First-principles data

LiInP2Se6 (C2) by HSE06+D3 → average volume per atom 22.8 Å³/atom
Cd₅TeS₄ (#119) by r2SCAN → average volume per atom 27.1 Å³/atom
Sc₅Sb₂ (#63) by r²SCAN+rVV10 → average volume per atom 23.2 Å³/atom
MnP-type ZrTe by r2SCAN → average volume per atom 24.8 Å³/atom [measured: volume 24.20 Å³/atom (293 K, diffraction)]
Ba2Mg(AsO4)2 (P21/c) by SCAN → average volume per atom 15.7 Å³/atom
TaCuGe24Si32P6 (P1) by r2SCAN → average volume per atom 20.9 Å³/atom
AlZr₂Si (#38) by r2SCAN → average volume per atom 18.8 Å³/atom
ZnSnB₂O₆ (#148) by HSE06 → average volume per atom 9.7 Å³/atom
Ga₃Cu₅Sc₂ (#166) by r2SCAN → average volume per atom 14.7 Å³/atom
In₅Se (#12) by r²SCAN+rVV10 → average volume per atom 26.8 Å³/atom
orthorhombic SnZnN₂ (#33) by HSE06 → average volume per atom 13.4 Å³/atom
Al₂CaSb₂O₇ (#155) by HSEsol → average volume per atom 14.8 Å³/atom